{"formula": "ordered Cd₀.₄Hg₀.₄Zn₀.₂Se", "sg": "I4̄m2", "case": "+1% uniaxial strain along [001]", "xc": "Stillinger-Weber (force field)", "energy relative to the unstrained cell [meV/atom]": 0.449, "uniaxial stress, positive in tension [GPa]": 0.539}
{"formula": "ordered Hf₀.₅Zr₀.₅Se₅", "sg": "Amm2", "case": "-1.2% biaxial strain in the (001) plane", "xc": "rVV10", "energy relative to the unstrained cell [meV/atom]": 2.836, "mean in-plane stress, positive in tension [GPa]": -1.433}
{"formula": "GeSb₆S₁₀", "sg": "R3̄m", "xc": "B1WC", "calculated band gap [eV]": 0.95}
{"formula": "FeCu₉Zn₂ intermetallic", "sg": "P4/mmm", "xc": "PET-OMat-S (machine-learned potential)", "formation energy [eV per atom]": 0.01}
{"formula": "scandium silver oxide (ScAgO₂)", "sg": "P6₃/mmc", "xc": "HSE06 hybrid DFT", "elastic constant C33 [GPa]": 345.2, "elastic constant C44 [GPa]": 12.68, "Poisson's ratio (Hill average)": 0.359}
{"formula": "LiCuSO₄", "sg": "I4̄", "xc": "vdW-DF", "electron effective mass [electron masses]": 0.57}
{"formula": "C₄H₈N₃O₄P", "sg": "P1", "case": "at 4.5 GPa", "xc": "DFT-LDA", "calculated smallest direct gap [eV]": 3.183}
{"formula": "Ir₇Zn intermetallic", "sg": "Fm3̄m", "xc": "DFT (PBEsol)", "longitudinal speed of sound in a polycrystal [km/s]": 5.305, "transverse speed of sound in a polycrystal [km/s]": 2.943, "elastic Debye temperature [K]": 405.3}
{"formula": "LaScAl2O6", "sg": "P-3m1", "case": "+1.5% uniaxial strain along [11-20], other dimensions held", "xc": "HSE06 hybrid DFT", "onset of strong absorption (10 per μm) [eV]": 5.564, "reflectance at 589 nm [%]": 9.990, "refractive index at 589 nm": 1.924, "extinction coefficient at 589 nm": 0.000, "refractive index at 193 nm": 2.512, "extinction coefficient at 193 nm": 0.489}
{"formula": "ruthenium gallium boride (Ru₃Ga₂B₂)", "sg": "Cmmm", "case": "on the lattice of Ru3Al2B2", "xc": "r2SCAN+SOC", "density of states within about 0.2 eV of the Fermi level [states/eV per atom]": 0.417}
{"formula": "SbSe₂", "sg": "P6₃/mmc", "xc": "rev-vdW-DF2", "volume [Å³ per atom]": 25.6}
{"formula": "TiPtAu intermetallic", "sg": "I4mm", "xc": "SevenNet-0 (machine-learned potential)", "formation energy [eV per atom]": -0.71}
{"formula": "hexagonal La₂O₃", "case": "+1.5% shear strain between [1-100] and [0001]", "xc": "HSE06+BSE", "remark": "doubtful", "binding energy of the lowest direct exciton [eV]": 0.479, "refractive index at 589 nm with excitons": 2.204, "lab value": "unstrained La2O3 (P-3m1): refractive index 1.89 (at 2000 nm)"}
{"formula": "C₇H₆N₄Se₃", "sg": "P1̄", "xc": "rVV10", "volume [Å³ per atom]": 12.8}
{"formula": "manganese germanide (Mn₃Ge)", "sg": "P6₃/mmc", "xc": "r2SCAN meta-GGA", "magnetic moment [μB per atom]": 2.47, "lab value": "Mn3Ge (D0_22, I4/mmm): saturation moment per atom 0.23 μB (298 K, composition Mn3.4Ge)"}
{"formula": "cubic BaPbO3", "sg": "Pm-3m", "xc": "r2SCAN meta-GGA", "density [g/cm³]": 8.208, "mean distance to the nearest neighbour [Å]": 2.327, "lattice constant a [Å]": 4.298, "mean distance from the Pb site to its 6 nearest neighbours [Å]": 2.149, "lab value": "density 8.3 g/cm³ (perovskite), a = 4.273 Å (cubic perovskite)"}
{"formula": "Ca₃HfTiMnO₉", "sg": "P3m1", "xc": "DFT (PBEsol)", "formation energy [eV per atom]": -2.99}
{"formula": "TaNbO5", "sg": "Cm", "case": "+1.5% shear strain between [001] and [010]", "xc": "HSE06 hybrid DFT", "mean distance to the nearest neighbour [Å]": 1.855, "shortest distance from O to its first shell of neighbours [Å]": 1.822, "longest distance from O to its first shell of neighbours [Å]": 2.085}
{"formula": "anorpiment (As2S3)", "sg": "P-1", "case": "at 2 GPa", "xc": "PET-OMAD-S+D3(BJ) (machine-learned potential)", "volume [Å³ per atom]": 19.8, "lab value": "As2S3 (P-1) at ambient pressure: volume 24.42 Å³/atom (diffraction)"}
{"formula": "PuIn₃ intermetallic", "sg": "P4/mmm", "case": "+2.4% biaxial strain in the (001) plane, other dimensions held", "xc": "HSE06 hybrid DFT", "remark": "not the ground state", "density of states within about 0.4 eV of the Fermi level [states/eV per atom]": 0.428}
{"formula": "ordered Y₃Sc₀.₅Ga₀.₅N₄", "sg": "P2/m", "case": "+3% biaxial strain in the (001) plane", "xc": "r2SCAN meta-GGA", "hole mass (harmonic mean over directions) [m_e]": 0.416, "energy relative to the unstrained cell [meV/atom]": 27.89, "mean in-plane stress, positive in tension [GPa]": 10.61}
{"formula": "CrAs₂Se₆", "sg": "R3", "case": "+2.4% biaxial strain in the (0001) plane, other dimensions held", "xc": "rev-vdW-DF2", "mean distance to the nearest neighbour [Å]": 2.430, "shortest distance from As to its first shell of neighbours [Å]": 2.414, "longest distance from As to its first shell of neighbours [Å]": 2.433}
{"formula": "Hg8SSe7", "sg": "P3m1", "xc": "HSE06 hybrid DFT", "calculated band gap [eV]": 0.00}
{"formula": "Ti2InAl", "sg": "P4/mmm", "case": "-1.6% biaxial strain in the (100) plane", "xc": "DFT-LDA", "density of states within about 0.2 eV of the Fermi level [states/eV per atom]": 0.820, "mean Fermi velocity [10⁵ m/s]": 3.076, "energy relative to the unstrained cell [meV/atom]": 6.247, "mean in-plane stress, positive in tension [GPa]": -3.733}
{"formula": "MoCu intermetallic", "sg": "Pm3̄m", "xc": "RPA@r2SCAN", "formation energy [eV per atom]": 0.52}
{"formula": "ordered In₂.₅Ga₀.₅Te₄", "sg": "I4̄", "xc": "MACE-MPA-0 (machine-learned potential)", "elastic constant C44 [GPa]": 7.28, "Poisson's ratio (Hill average)": 0.351, "longitudinal speed of sound in a polycrystal [km/s]": 2.704, "transverse speed of sound in a polycrystal [km/s]": 1.296, "elastic Debye temperature [K]": 134.4}
{"formula": "ordered Mg₀.₂₅Cd₀.₅Hg₀.₂₅Te", "sg": "P3m1", "xc": "HSE06 hybrid DFT", "elastic constant C33 [GPa]": 67.72, "elastic constant C44 [GPa]": 12.12, "Poisson's ratio (Hill average)": 0.338, "longitudinal speed of sound in a polycrystal [km/s]": 3.196, "transverse speed of sound in a polycrystal [km/s]": 1.583, "elastic Debye temperature [K]": 161.8}
{"formula": "calcium cadmium arsenide (CaCdAs)", "sg": "C2/m", "case": "on the lattice of CaZnAs", "xc": "HISS", "calculated band gap [eV]": 1.23}
{"formula": "CaOF", "sg": "C2/m", "xc": "r2SCAN meta-GGA", "electron effective mass [electron masses]": 1.32}
{"formula": "CH₄N₂O", "sg": "P4̄2₁m", "case": "at 3 GPa", "xc": "vdW-DF3-opt1", "hole mass (harmonic mean over directions) [m_e]": 4.359}
{"formula": "MnRu₅Co₆ intermetallic", "sg": "Cmmm", "xc": "HSE06 hybrid DFT", "calculated band gap [eV]": 0.00}
{"formula": "Rh₂CoRuAl₄ intermetallic", "sg": "R3̄m", "xc": "DFT (PBEsol)", "bulk modulus [GPa]": 210}